Calculated properties

compound; symmetry; system; method; result; lab value
TiGeSe4; P2/m; -; rVV10; lowest zone-center optical phonon frequency (negative if imaginary) -46.80 cm⁻¹; -
AlLiCs2I6; P4/mmm, #123; -; PET-MAD-S 1.6 (machine-learned potential); lowest zone-center optical phonon frequency (negative if imaginary) -178.0 cm⁻¹; -
WTaCSi; C2/m, #12; -; MACE-MPA-0 (machine-learned potential); lowest zone-center optical phonon frequency (negative if imaginary) 49.70 cm⁻¹; -
InTe; -; sheet, on the lattice of InSe; DFT (LDA); lowest zone-center optical phonon frequency (negative if imaginary) 30.67 cm⁻¹; -
ScInAlN3; I4mm; -; DFT-PBEsol; lowest zone-center optical phonon frequency (negative if imaginary) -93.97 cm⁻¹; -
Cu7Ni; Cmmm, #65; -; GFN1-xTB (tight binding); lowest zone-center optical phonon frequency (negative if imaginary) 73.87 cm⁻¹; -
Pb2ZrTiO6; P4mm; -; DFT-PBE; "lowest zone-center optical phonon frequency (negative if imaginary) 33.27 cm⁻¹; relative permittivity εr (electronic contribution, averaged over directions) 6.239; isotropically averaged refractive index n(λ → ∞) 2.498; signed birefringence (nε − nω) -0.091"; "PbZr0.5Ti0.5O3 (alloy, P4mm): refractive index = 2.54 (film, ellipsometry at 633 nm); PbZr0.5Ti0.5O3 (perovskite, P4mm): electronic permittivity = 5.64 (film, spectroscopic ellipsometry)"
Al3B3As4P2; Amm2, #38; -; PET-OMat-S+D3(BJ) (machine-learned potential); lowest zone-center optical phonon frequency (negative if imaginary) -206.4 cm⁻¹; -
ordered Sn0.2Si0.3Ge0.5; Imm2, #44; -; GFN1-xTB (tight binding); lowest zone-center optical phonon frequency (negative if imaginary) 42.79 cm⁻¹; -
nickel disilicide (NiSi2); Fm-3m, #225; -2% uniaxial strain along [110]; DFT-PBEsol; lowest zone-center optical phonon frequency (negative if imaginary) 305.4 cm⁻¹; -
ordered Zr0.5Ti0.5S2; P-3m1, #164; +1.2% biaxial strain in the (0001) plane; DFT (LDA); lowest zone-center optical phonon frequency (negative if imaginary) 39.19 cm⁻¹; -
α-quartz beryllium fluoride; -; +1.5% shear strain between [11-20] and [0001]; DFT-PBE; "lowest zone-center optical phonon frequency (negative if imaginary) 76.72 cm⁻¹; relative permittivity εr (electronic contribution, averaged over directions) 1.774; isotropically averaged refractive index n(λ → ∞) 1.332"; unstrained BeF2 (amorphous): refractive index = 1.275 (at 589 nm)